First-principles data

crystal	symmetry	case	theory	computed Eg [eV]	lab value
hexagonal SrAu2	#191	-1.5% biaxial strain in the (0001) plane	DFT-PBE	0.0	-
hexagonal NbReS4	#187	-	r²SCAN+rVV10	0.0	NbReS4 (alloy, P-6m2): optical gap = 1.03 eV (1 layer, FTIR absorption onset)
molybdenum(IV) sulfide	-	atomically thin sheet	DFT-PBE	1.7	-
Ca2MgZnN2I2	Cmm2	on the lattice of Ca2MgCdN2I2	HSE06@PBE	1.5	-
monoclinic Mo3ReS4Te4	#6	at 0.5 GPa	rev-vdW-DF2	0.0	-
monoclinic CoVAsO6	#9	-	DFT-HSE06	2.8	-
aluminum nitride	-	-	r²SCAN+D4	5.0	band gap = 6.2 eV (wurtzite, 300 K, direct)
trigonal Hf2TiN3	#164	-4.5% biaxial strain in the (0001) plane, other dimensions held	DFT-PBE	0.0	-
AlBNAs	P-6m2	-	PBE0	1.6	-
monoclinic In5Al2GaTe8	#5	-	optB86b-vdW	0.3	-
orthorhombic GeSi2O6	#21	+3% uniaxial strain along [001]	HSE06@PBE	6.4	-
BaPbTi2O6	P4mm	-	DFT-PBE	1.6	-
trigonal ordered ZnS0.5Se0.5	#156	+0.75% uniaxial strain along [11-20]	PBE+D3(BJ)	1.4	-
orthorhombic ordered Sn0.25Si0.75O2	#71	+3% biaxial strain in the (010) plane, other dimensions held	DFT-PBEsol	2.7	-
Cu2HN	R3m	-	HSE03	0.0	-
hexagonal Mg3Hg3As2P	#174	-	PBEsol+D3(BJ)	0.0	-
rhombohedral InGa2AlSe6	#146	+1.6% biaxial strain in the (0001) plane	DFT-PBEsol	0.0	-
monoclinic Ag6GeCrS8	#6	+1% biaxial strain in the (010) plane	DFT-HSE06	0.7	-
tetragonal ordered Hf0.75Zr0.25O2	#115	-	HSE06@PBE	6.4	-
trigonal ordered WS0.5Se1.5	#164	P-3m1 order with 20% unlike pairs	PBE+D3(BJ)	0.6	-
rhombohedral ordered InTe0.5Se0.5	#160	-	HSE06@PBE	0.6	-
trigonal Cu5Pb2O6	#162	-	DFT (LDA)	0.0	-
trigonal AgCuAl2	#156	-	DFT-PBE	0.0	-
orthorhombic HfTa2TiO8	#65	-	DFT (LDA)	0.0	-
monoclinic KNaH2S2	#6	-0.5% biaxial strain in the (001) plane	GW (G₀W₀@LDA)	4.9	-
Cu2CdSnO4	P-3m1	+0.75% biaxial strain in the (0001) plane	DFT-HSE06	0.0	-
monoclinic MnFe4Co3	#6	-0.5% uniaxial strain along [001]	DFT-PBEsol	0.0	-
cubic Te3MoO12	#229	-	DFT-HSE06	2.0	-
cubic CdZnGa4O8	#216	-	HSE06@PBE	3.6	-
trigonal InGaAlN3	#156	+2.25% biaxial strain in the (0001) plane, other dimensions held	HSE06@PBE	1.6	-
bixbyite indium sesquioxide	-	-	DFT-r2SCAN	1.6	band gap = 2.6 eV (298 K, indirect)
trigonal ordered CdS0.75Te0.25	#156	-3.6% biaxial strain in the (0001) plane, other dimensions held	PBEsol0	1.0	-